First-principles data

NaAgCl2 (space group P3m1, #156) | DFT (r2SCAN) | lattice constant a 3.957 Å | lattice constant c 19.08 Å | density 3.885 g/cm³ | mean distance to the nearest neighbour 2.781 Å
K3B2Nb3O12 (space group P31m), +0.8% biaxial strain in the (0001) plane | DFT (PBEsol) | lattice constant a 8.875 Å | lattice constant c 3.894 Å | density 3.812 g/cm³ | mean distance to the nearest neighbour 1.829 Å | shortest distance from K to its first shell of neighbours 2.794 Å | longest distance from K to its first shell of neighbours 3.350 Å [expt.: unstrained K3B2Nb3O12 (P31m): a = 8.753, c = 3.966 Å (diffraction)]
PtNi3Si4 (space group Pm), -0.5% biaxial strain in the (001) plane | DFT (PBEsol) | lattice constant a 5.192 Å | lattice constant b 3.389 Å | lattice constant c 5.698 Å | density 8.008 g/cm³ | mean distance to the nearest neighbour 2.296 Å | shortest distance from Pt to its first shell of neighbours 2.363 Å
InAlPSb (space group Pmm2, #25), +0.75% uniaxial strain along [100] | DFT (PBEsol) | lattice constant a 4.237 Å | lattice constant b 4.271 Å | lattice constant c 5.984 Å | density 4.517 g/cm³ | mean distance to the nearest neighbour 2.526 Å | shortest distance from Al to its first shell of neighbours 2.444 Å
LuSi2NbO8 (space group I-4m2), +3% biaxial strain in the (001) plane | DFT (PBEsol) | lattice constant a 6.790 Å | lattice constant c 5.835 Å | density 5.580 g/cm³ | mean distance to the nearest neighbour 1.734 Å | shortest distance from Lu to its first shell of neighbours 2.234 Å | longest distance from Lu to its first shell of neighbours 2.304 Å
HfSiO4 (space group Cmmm, #65), -1.5% uniaxial strain along [001] | DFT (PBE) | lattice constant a 6.419 Å | lattice constant b 6.572 Å | lattice constant c 2.927 Å | density 7.278 g/cm³ | mean distance to the nearest neighbour 1.860 Å | shortest distance from Hf to its first shell of neighbours 2.038 Å [expt.: unstrained HfSiO4 (tetragonal, I41/amd): density = 7 g/cm³ (298 K)]
siderite (FeCO3) (space group R-3c, #167), -1% biaxial strain in the (11-20) plane | DFT (PBEsol) | lattice constant a 4.650 Å | lattice constant c 14.74 Å | density 4.141 g/cm³ | mean distance to the nearest neighbour 1.450 Å | shortest distance from C to its first shell of neighbours 1.291 Å | longest distance from C to its first shell of neighbours 1.291 Å [expt.: unstrained FeCO3 (siderite, R-3c): density = 3.9 g/cm³ (specific gravity); unstrained FeCO3 (siderite, calcite type, R-3c): a = 4.689, c = 15.373 Å]
Bi2O2Se (space group I4/mmm, #139) | DFT (PBEsol) | lattice constant a 3.874 Å | lattice constant c 12.15 Å | density 9.633 g/cm³ | mean distance to the nearest neighbour 2.504 Å | shortest distance from O to its first shell of neighbours 2.315 Å | longest distance from O to its first shell of neighbours 2.315 Å [expt.: a = 3.886, c = 12.207 Å (high-resolution X-ray diffraction)]